| crystal | symmetry | case | method | remark | result | experiment |
|---|---|---|---|---|---|---|
| BaSrPb2O6 | P4/mmm | - | r2SCAN | - | ΔEf -1.86 eV per atom | - |
| Ba2CaOsO6 | Fm-3m | - | PBEsol | - | net magnetic moment μ 0.17 Bohr magnetons per atom | - |
| Ti5C2N3 | I4/mmm | uniaxially strained by +1.5% along [001] | PBE | - | average transverse strain -0.261 % | - |
| Fe3Co2Pd5 | C2/m | +1.6% biaxial strain parallel to (100) | PBE | - | longest Co–X distance (X = first-shell neighbor) 2.739 Å; strain along the (100) plane normal -1.165 % | - |
| lead selenite | - | two-dimensional (2D) nanosheet | r2SCAN+SOC | - | IP 6.24 eV | - |
| NbN | Fm-3m | - | PET-MAD-S 1.6 (machine-learned potential) | - | average volume per atom 10.8 Å³/atom | volume = 10.50 Å³/atom (diffraction) |
| HfZrCrN3 | Imm2 | at 2 GPa | SevenNet-l3i5 (machine-learned potential) | - | average volume per atom 10.9 Å³/atom | - |
| tin | Fm-3m | - | PBEsol | - | ρ 7.481 g/cm^3; mean NN distance 3.340 Å; a 4.724 Å; average nearest-neighbor distance at the 12-coordinate Sn site 3.340 Å | Sn (phase not stated): density = 7.3 g/cm³ (293 K, higher of two allotrope values) |
| Zr2HfN3 | P-3m1 | lattice fixed to that of Zr2TiN3 | MACE-MPA-0 (machine-learned potential) | - | K0 365 GPa | - |
| germanium selenide | - | two-dimensional (2D) nanosheet, strained +1.5% along both in-plane axes | PBEsol | - | theoretical minimum vertical band gap 0.993 eV | - |
| titanium orthosilicate | F-43m | - | PBE+U | doubtful | average electron effective mass 5.00 m₀ | - |
| ScAgTe2 | R3m | - | PBE | - | average volume per atom 29.9 Å³/atom | - |
| Na2MnF6 | Fm-3m | - | HSE06 | - | net magnetic moment μ 0.33 Bohr magnetons per atom | - |
| trigonal Te | P3121 | +2% biaxial strain in the (0001) plane | PBE | - | strain along the (0001) plane normal -1.210 % | - |
| Ag3Cu3Sn2 | Pm | -3% biaxial strain parallel to (001) | PBEsol | - | a 4.919 Å; cell parameter along the b axis 4.383 Å; cell parameter along the c axis 5.875 Å; ρ 9.856 g/cm^3; mean NN distance 2.717 Å; smallest first-neighbour distance of tin 2.720 Å | - |
| ordered Cd0.25Zn0.75Te | Cm | -0.75% biaxial strain parallel to (001) | PBEsol | - | average volume per atom 29.2 Å³/atom | - |
| PtNiGeSi | P21 | uniaxially strained by -2.25% along [100] | LDA | - | density of states within about 0.2 eV of the Fermi energy 0.413 states/eV per atom; strain energy per atom 2.549 meV/atom; uniaxial stress σ (positive in tension) -2.425 GPa | - |
| HfMo2N3 | P63/mmc | - | SevenNet-l3i5 (machine-learned potential) | without LO-TO splitting | maximum zone-center phonon frequency (no LO-TO splitting) 598 cm-1 | - |
| Ta3W2Al5 | P4/mmm | - | PBEsol | - | average volume per atom 15.9 Å³/atom | - |
| YVB4 | Pbam | - | PBE | - | net magnetic moment μ 0.00 Bohr magnetons per atom | - |
| ordered Hf0.75Zr0.25S2 | I-42m | - | PBEsol | - | ρ 6.135 g/cm^3; mean NN distance 2.498 Å; a 6.146 Å; cell parameter along the c axis 12.66 Å; average first-shell bond length around the S site 2.896 Å | - |
| CaMn2SbBi | P3m1 | - | LDA | - | net magnetic moment μ 0.00 Bohr magnetons per atom | - |
| Sr2PdO3 | Immm | uniaxially strained by +2% along [001] | r2SCAN | - | longest O–X distance (X = first-shell neighbor) 2.075 Å; average transverse strain -0.447 % | - |
| ordered In0.5Ga0.5Te | I222 | +2.25% strain along the [100] axis, no transverse cell relaxation | PBE | doubtful: differences from other cells or methods may come from unequal k-meshes, smearings or other settings | theoretical energy gap 0.00 eV | - |
| MnCoSi | P63/mmc | - | PBEsol | - | ΔEf -0.45 eV per atom | - |
| Ta2AsP | Imm2 | - | optB88-vdW | - | density of states within about 0.2 eV of the Fermi energy 0.135 states/eV per atom | - |
| ThPt2Si2 | P4/nmm | - | r2SCAN | - | a 4.276 Å; cell parameter along the c axis 9.803 Å; ρ 12.57 g/cm^3; mean NN distance 2.610 Å; smallest first-neighbour distance of thorium 3.237 Å; longest Th–X distance (X = first-shell neighbor) 3.743 Å | a = 4.255, c = 9.784 Å (diffraction) |
| PtSe | F-43m | - | PBEsol | - | theoretical energy gap 0.00 eV | - |
| Y3TaO7 | C2221 | +3% biaxial strain parallel to (001) | PBEsol | - | a 7.690 Å; cell parameter along the b axis 10.75 Å; cell parameter along the c axis 7.254 Å; ρ 6.199 g/cm^3; mean NN distance 2.107 Å; smallest first-neighbour distance of tantalum 1.931 Å | Y3TaO7 (C2221): a = 7.424, b = 10.476, c = 7.452 Å (diffraction, on the paper's own axes) |
| MgZnO2 | P3m1 | P3m1 order with 33% unlike pairs | HSE06 | - | theoretical energy gap 3.24 eV | Mg0.5Zn0.5O (alloy): band gap = 4.5 eV (film, metastable solid solution) |
| Ca2ZrRuO6 | P4/mmm | lattice fixed to that of Sr2ZrRuO6 | PBEsol | - | mean NN distance 2.148 Å; average nearest-neighbor distance at the 12-coordinate Ca site 2.845 Å | - |
| La4CuAlO8 | C2/m | +2.4% biaxial strain parallel to (010) | PBE+U | doubtful | orientationally averaged effective hole mass (harmonic average) 1.878 m₀ | - |